Computed values

| crystal | symmetry | case | functional | remark | result | observed |
|---|---|---|---|---|---|---|
| LuF3 | P-3m1 | (10-10) slab, 13.2 Å film | PBE+D3(BJ) | - | ionization energy 8.86 eV | - |
| ordered In0.75Ga0.25N | P-43m | - | DFT-PBEsol | - | mass per unit volume 6.785 g/cm3; avg. NN distance rNN 2.042 Å; lattice constant a 4.864 Å; average distance between In and its 4 nearest neighbours 2.154 Å; average distance between Ga and its 4 nearest neighbours 1.975 Å | - |
| ordered GaAl0.5In0.5O3 | Cm | Zn substituting for Ga (4-fold site), 1 in 6 | DFT-PBE | - | total spin magnetic moment of the cell 1 μB; maximum site-projected spin moment 0.187 μB | - |
| Cd3SSe2 | P-3m1 | - | DFT-PBEsol | - | lattice constant a 3.928 Å; unit-cell edge length c 9.648 Å | - |
| Cd3HgZnSe5 | Cm | neutral Se vacancy (site 6 of 6), 40-atom cell | DFT (r2SCAN) | - | average outward relaxation of the first-neighbor shell around the defect -0.407 Å; largest displacement of a host atom 0.936 Å | - |
| GeSi2N4 | P21/m | neutral native N interstitial, 28-atom cell | DFT (r2SCAN) | - | total spin magnetic moment of the cell 1 μB; maximum site-projected spin moment 0.588 μB | - |
| layered LiCoO2 | - | (11-20) slab, 4.3 Å film | DFT-PBE | - | E_vac − EF 4.44 eV | LiCoO2 (R-3m): work function 4.36 eV (p-type) |
| ordered InSe0.5S0.5 | P-3m1 | atomically thin sheet, 2 layers | r2SCAN+D3(BJ) | - | electron affinity 4.39 eV | - |
| cubic SrCl2 | - | (111) slab, 12.0 Å film | HSE06@PBE | - | calculated direct band gap 6.889 eV | bulk SrCl2 (Fm-3m): band gap 7.5 eV |
| hexagonal close-packed Y | - | (11-20) slab, 9.0 Å film | DFT (LDA) | - | E_vac − EF 3.23 eV | Y (hcp, P63/mmc): work function 3.1 eV (polycrystal) |
| GeSi4 | C2/m | (100) surface, 16.9 Å film, hydrogen-capped | HSE06@PBE | - | ionization energy 5.00 eV | - |
| Ru2N | R-3m | (11-20) slab, 6.9 Å film | PET-MAD-S 1.6 (machine-learned potential) | - | surface formation energy 1.58 J m-2 | - |
| IrAl3 | Pm-3m | (111) slab, 6.7 Å film | DFT (r2SCAN) | doubtful: the k-mesh, or the interpolation on it, may be too coarse | DOS within ~0.2 eV of EF 0.398 states/eV per atom | - |
| Ta2ZnS4 | P-3m1 | atomically thin sheet, 2 layers | PBE+D3(BJ) | - | E_vac − EF 5.29 eV | - |
| CuAl2-type Ta2Ni | I4/mcm | - | PET-OMat-S (machine-learned potential) | - | cell volume per atom 15.6 Å^3/atom | volume 15.55 Å³/atom (diffraction) |
| CoNi2 | P-3m1 | (0001) surface, 12.0 Å film | DFT (LDA) | - | total magnetic moment per atom 0.96 Bohr magnetons per atom | - |
| TaMoS2Se2 | P3m1 | I substituting for S (next to 3 Ta), 1 in 8 | DFT (LDA) | doubtful: it includes the strain energy of another functional's geometry | energy of substitution 0.40 eV | - |
| LiH2OBr | Cmcm | Se substituting for Br, 1 in 8 | DFT-PBEsol | - | energy of substitution 2.92 eV | - |
| Ca3MgOF6 | Pmn21 | - | SevenNet-0 (machine-learned potential) | - | cell volume per atom 13.9 Å^3/atom | - |
| Mo3ReS4Te4 | Pm | - | DFT (LDA) | - | DOS within ~0.4 eV of EF 0.240 states/eV per atom | - |
| Bi3Se4 | R-3m | - | PBE+D3(BJ) | - | cell volume per atom 28.2 Å^3/atom | volume 29.67 Å³/atom (diffraction) |
| InAl2N3 | Cm | S substituting for N (site 2 of 6), 1 in 18 | r2SCAN+D3(BJ) | doubtful: it includes the strain energy of another functional's geometry | energy of substitution 3.17 eV | - |
| InGa3SbAs3 | Amm2 | - | PET-OMat-S (machine-learned potential) | - | Voigt–Reuss–Hill shear modulus 28.20 GPa; Hill-averaged Young's modulus 71.17 GPa; ω_max(Γ) of the simulation cell 224.9 cm^-1; mixing enthalpy with respect to Amm2 InGa3Sb4 and Amm2 InGa3As4 42.33 meV per atom; ν (Hill average) 0.262; HV (empirical estimate) 4.259 GPa | - |
| Nb2Cr2CN | P21/m | (010) slab, 4.6 Å film | MACE-MPA-0 (machine-learned potential) | - | surface formation energy 2.72 J m-2 | - |